Crystal  Symmetry  System  Theory  Remark  Result  observed
Mg₆Ir₂Au intermetallic  P3̄m1, #164  -  DFT (PBEsol)  -  bulk modulus B_0 87 GPa  -
rock salt strontium monoxide  -  +2.4% biaxial strain in the (110) plane, other dimensions held  DFT (PBEsol)  -  low-frequency dielectric constant 23.8  unstrained SrO (cubic, Fm-3m): static permittivity = 13.3
Nb₂SnS₃Se₃  P3m1, #156  -  DFT (r2SCAN)  doubtful: it includes the strain energy of another functional's geometry  formation energy -0.81 eV/atom  -
PdPtAuCu₂ intermetallic  Cm, #8  at 2.5 GPa  DFT (r2SCAN)  -  density of states N(E) averaged over approximately E_F ± 0.2 eV 0.388 states/eV per atom  -
SrAg2GaSi  C2  -  MACE-MPA-0 (machine-learned potential)  -  largest normal-mode wavenumber at the simulation cell's Brillouin-zone center 211.5 1/cm  -
Ti2CO  R3m  -  MACE-MPA-0 (machine-learned potential)  -  VRH shear modulus G 91.93 GPa; aggregate Young's modulus Y (VRH) 236.8 GPa; elastic stiffness c11 356.3 GPa; elastic stiffness c12 105.4 GPa; elastic stiffness c13 88.60 GPa; elastic stiffness c33 396.7 GPa  -
AgBS₂  C2/c, #15  -  DFT (r2SCAN)  -  mean electronic dielectric constant ε_∞ 5.406; orientationally averaged refractive index in the long-wavelength limit 2.325  -
InSc  P4/mmm  -  PET-OMat-S (machine-learned potential)  -  volume 22.6 Å3/atom  -
yttrium scandium aluminum nitride YScAlN₃  P3m1, #156  +2% uniaxial strain along [0001]  GW (G0W0 from PBE)  -  calculated minimum direct band gap 2.335 eV  -
Y2AgSn  Amm2  -  hybrid DFT (HSE06)  -  density of states N(E) averaged over approximately E_F ± 0.2 eV 0.495 states/eV per atom; Fermi-surface average of v_F 3.480 10⁵ m/s; VRH shear modulus G 38.19 GPa; aggregate Young's modulus Y (VRH) 96.01 GPa; ν (Hill average) 0.257; longitudinal sound velocity v_l (polycrystalline) 4.314 km/s  -
AlTeAt  P1̄, #2  -  r2SCAN+D3(BJ)  -  largest normal-mode wavenumber at the simulation cell's Brillouin-zone center 383.6 1/cm  -
chalcopyrite copper thiogallate  I4̄2d, #122  -3% uniaxial strain along [110]  DFT (LDA)  -  volume 17.6 Å3/atom  unstrained CuGaS2 (I-42d): volume = 18.72 Å³/atom (diffraction)